Computed values

r2SCAN+rVV10 run on V2TiMoO8 (space group Cmm2) finished: V/N = 10.3 Å^3/atom
DFT-HSE06 run on GaAl3As2PBi (space group #8) finished: V/N = 24.3 Å^3/atom
DFT-PBEsol run on V3Rh2Pt intermetallic (space group #123) finished: V/N = 13.4 Å^3/atom
DFT-PBEsol run on Mg3MoN4 (space group C2/m) finished: V/N = 12.1 Å^3/atom
DFT-PBEsol run on CdSnAsSb (space group Cm) finished: V/N = 30.9 Å^3/atom
DFT-r2SCAN run on Ti2VSi6 (titanium vanadium silicide) (space group #21) finished: V/N = 13.5 Å^3/atom
r2SCAN+D4 run on trigonal Na3InCl6 (space group #163) finished: V/N = 25.2 Å^3/atom
DFT-PBEsol run on Ru16SiGe (space group #12) (remark: doubtful: it relaxed to a cell whose proportions differ from the given one's by over 8%) finished: V/N = 13.4 Å^3/atom
HSEsol run on tetragonal perovskite CsSrCl3 finished: V/N = 34.4 Å^3/atom
r2SCAN+D3(BJ) run on 1T-PdSe2 finished: V/N = 19.7 Å^3/atom [experiment: PdSe2 (Pbca): volume 21.20 Å³/atom (diffraction)]
EAM (force field) run on WNi6Cu5 (space group Cmmm) (remark: doubtful: it relaxed to a cell whose proportions differ from the given one's by over 8%) finished: V/N = 11.5 Å^3/atom
MACE-MPA-0 (machine-learned potential) run on cubic Sr2NiMoO6 finished: V/N = 12.7 Å^3/atom [experiment: Sr2NiMoO6 (I4/m): volume 12.16 Å³/atom (diffraction)]
MACE-MPA-0 (machine-learned potential) run on V2GaC (vanadium gallium carbide) (space group #160) finished: V/N = 12.0 Å^3/atom
DFT-PBEsol run on Ni3AgCoCuSn2 (space group Pm) finished: V/N = 13.5 Å^3/atom
DFT-PBEsol run on NbTa7Mo intermetallic (space group #44) finished: V/N = 17.4 Å^3/atom
DFT-r2SCAN run on MoPt2SiGe2 (space group #26) finished: V/N = 15.5 Å^3/atom
r2SCAN+D3(BJ)-ATM run on CaAu2In2 (space group I4/mmm) finished: V/N = 23.4 Å^3/atom
DFT-HSE06 run on Al2In2PAsSb2 (space group Amm2) finished: V/N = 27.9 Å^3/atom
DFT-r2SCAN run on Mg3Zn9Al2 (space group Immm) finished: V/N = 16.4 Å^3/atom
EAM (force field) run on W6Ag (space group C2/m) finished: V/N = 16.4 Å^3/atom
r2SCAN+D3(BJ) run on HfZrTi2S8 (hafnium zirconium titanium sulfide) (space group #10) finished: V/N = 20.7 Å^3/atom
DFT-HSE06 run on NbRhNi2 intermetallic (space group #123) finished: V/N = 12.8 Å^3/atom
PET-OMAD-S (machine-learned potential) run on AgSn4Se5 (silver tin selenide) (space group #87) finished: V/N = 24.6 Å^3/atom
DFT-r2SCAN run on LaRhGa4SiGe (space group #99) finished: V/N = 18.6 Å^3/atom